Simulation summary

Nb3Ru2CuSn3 in Cc, (22-1) surface by DFT-r2SCAN (remark: may be polar) → surface energy 1.94 J/m2
CdHg3Te4 in P-43m, no. 215 by DFT-PBE → net moment 0.00 μB/atom
CuAlO2, doped with 10^20.7 cm⁻³ Mg and 10^17.4 cm⁻³ Ag, grown at 1100 °C with anion share 1 and copper share 1 and 10^−0.5 bar of hydrogen by r²SCAN (remark: hydrogen from H2 or its compound with the anion, whichever gives it the lower chemical potential) → log10 of the holes per cm³ 19.57, supersaturation -0.438 eV
LuK3Si2O7 in P6_3/mmc, no. 194 by DFT-r2SCAN → volume 15.2 Å³/atom; vs experiment: volume = 15.09 Å³/atom (diffraction)